TaNb2AsO10 (Pm) was studied in r²SCAN, where its lattice constant a equals 3.909 Å, its lattice constant b equals 3.766 Å, its lattice constant c equals 12.64 Å, its density equals 5.369 g/cm³, its mean distance to the nearest neighbour equals 1.828 Å and its β of the conventional cell equals 90.04 °.
Experimentally, VOF (rutile, P42/mnm) has a density of 4.46 g/cm³ (directly observed density). VOF (vanadium(III) oxyfluoride) (No. 148) was studied in LDA, where its lattice constant a equals 8.904 Å, its lattice constant c equals 8.042 Å, its density equals 4.652 g/cm³, its mean distance to the nearest neighbour equals 1.942 Å and its shortest distance from V to another atom equals 1.935 Å.
Experimentally, WSi2 (I4/mmm) has a = 3.21 Å (MoSi2 type) and a density of 9.87 g/cm³ (tetragonal, theoretical density). tetragonal tungsten disilicide was studied in GGA-PBEsol, where its lattice constant a equals 3.206 Å, its lattice constant c equals 7.828 Å, its density equals 9.905 g/cm³ and its mean distance to the nearest neighbour equals 2.599 Å.
In the lab, FeAs2 (Pnnm) shows a = 5.301, b = 5.986, c = 2.882 Å (diffraction, on the paper's own axes) and a density of 7.4 g/cm³ (loellingite). Within GGA-PBEsol, loellingite iron diarsenide is found to have a lattice constant a of 5.252 Å, a lattice constant b of 5.911 Å, a lattice constant c of 2.842 Å, a density of 7.743 g/cm³ and a mean distance to the nearest neighbour of 2.328 Å.
Within GGA-PBEsol, WMo2Si6 (C222) is found to have a lattice constant a of 4.579 Å, a lattice constant b of 7.925 Å, a lattice constant c of 6.581 Å, a density of 7.568 g/cm³, a mean distance to the nearest neighbour of 2.553 Å and a shortest distance from Si to its first shell of neighbours of 2.543 Å.
Experimentally, unstrained BaTiO3 (phase not stated) has a density of 6.017 g/cm³ (annealed commercial powder, X-ray diffraction). BaTiO3 (barium titanate) (No. 20) (under biaxial strain of +0.8% in the (001) plane) was studied in GGA-PBEsol, where its lattice constant a equals 5.755 Å, its lattice constant b equals 9.929 Å, its lattice constant c equals 13.85 Å, its density equals 5.872 g/cm³, its mean distance to the nearest neighbour equals 2.082 Å and its shortest distance from Ba to its first shell of neighbours equals 2.767 Å.
Within GGA-PBE, the La-Co-Ga compound LaCo2Ga2 (No. 129) is found to have a lattice constant a of 4.203 Å and a lattice constant c of 9.842 Å.
lead titanium tin oxide (Pb3Ti2SnO9) (No. 123) was studied in GGA-PBEsol, where its lattice constant a equals 3.982 Å, its lattice constant c equals 11.88 Å, its density equals 8.636 g/cm³ and its mean distance to the nearest neighbour equals 2.125 Å.
Within GGA-PBEsol, zirconium niobium tantalum silicide (ZrNbTa2Si4) (No. 47) (at 9 GPa) is found to have a lattice constant a of 3.564 Å, a lattice constant b of 4.549 Å, a lattice constant c of 7.475 Å, a density of 9.021 g/cm³, a mean distance to the nearest neighbour of 2.572 Å and a shortest distance from Si to its first shell of neighbours of 2.553 Å.
Within GGA-PBE, Mn3Ni6InGa2 (P-3m1) (-1.2% biaxial strain in the (0001) plane) is found to have a lattice constant a of 4.104 Å, a lattice constant c of 10.37 Å, a density of 8.465 g/cm³, a mean distance to the nearest neighbour of 2.486 Å, a shortest distance from Mn to its first shell of neighbours of 2.474 Å and a longest distance from Mn to its first shell of neighbours of 2.972 Å.
hafnium tantalum carbide (HfTa2C3) (No. 164) was studied in GGA-PBEsol, where its lattice constant a equals 3.178 Å, its lattice constant c equals 7.777 Å, its density equals 14.08 g/cm³, its mean distance to the nearest neighbour equals 2.238 Å, its shortest distance from Hf to its first shell of neighbours equals 2.281 Å and its longest distance from Hf to its first shell of neighbours equals 2.281 Å.
When AgInTe2 (chalcopyrite, I-42d) is measured, the density is 6.12 g/cm³ (X-ray). AgInTe2 (P-4m2) was studied in GGA-PBE, where its lattice constant a equals 4.592 Å, its lattice constant c equals 6.588 Å, its density equals 5.714 g/cm³, its mean distance to the nearest neighbour equals 2.809 Å, its shortest distance from In to its first shell of neighbours equals 2.859 Å and its longest distance from In to its first shell of neighbours equals 2.859 Å.